Computed values

crystal	symmetry	system	method	remark	result	measured
H2YGaO4	Pm	-3% biaxial strain in the (001) plane, other dimensions held	PET-MAD-S 1.6 (machine-learned potential)	-	elastic strain energy 16.72 meV atom⁻¹; average of the two in-plane principal stresses (tension taken as positive) -10.07 GPa	-
HfSnSe2Te2	-	two-dimensional structure	LDA	-	calculated band-gap energy 0.00 eV	-
Lu2CoRu5B4	Cmmm	+2% biaxial strain in the (010) plane	GGA-PBEsol	-	cell length a 5.544 Å; lattice constant b 8.980 Å; length of lattice vector c 6.071 Å; ρ_calc 10.52 g/cm3; mean nearest-neighbour distance 2.287 Å; minimum distance from Co to its nearest neighbors 2.119 Å	-
Ti2CoCu	P4mm, no. 99	-	GGA-PBEsol	-	net spin moment 0.14 Bohr magnetons per atom	-
Ru7Pt	Im-3m	on the lattice of Ru7Co	LDA	-	DOS near E_F (about ±0.2 eV) 1.981 states/eV per atom	-
ordered Hf0.5Zr0.25Ti0.25N	P2/m, no. 10	-	optB88-vdW	doubtful: it includes the strain energy of another functional's geometry	heat of formation -2.12 eV/atom	-
K2AgI3	P-3m1, no. 164	-	MACE-MPA-0 (machine-learned potential)	-	volume per atom 39.4 Å³/atom	K2AgI3 (Pnma): volume = 38.52 Å³/atom (diffraction)
high quartz (SiO2)	-	(10-10) plane strained biaxially by +1.6%, remaining dimensions unchanged	GLLB-SC	doubtful	harmonic average of the effective mass of holes over crystal directions 3.678 m₀	-
MoOS	F-43m, no. 216	applied [001]–[110] shear of +5.4%	SCAN	-	largest local spin magnetic moment μ_spin 1.774 μB	-
TaCu	P-6m2, no. 187	-	GGA-PBE	-	heat of formation 0.24 eV/atom	-
CuAlTe2	-	two-dimensional structure, +3% in-plane uniaxial strain perpendicular to the shortest lattice vector	optB88-vdW	-	electron affinity 3.92 eV	-
KCo2In9	P6/mmm, no. 191	-	LDA	-	heat of formation -0.12 eV/atom	-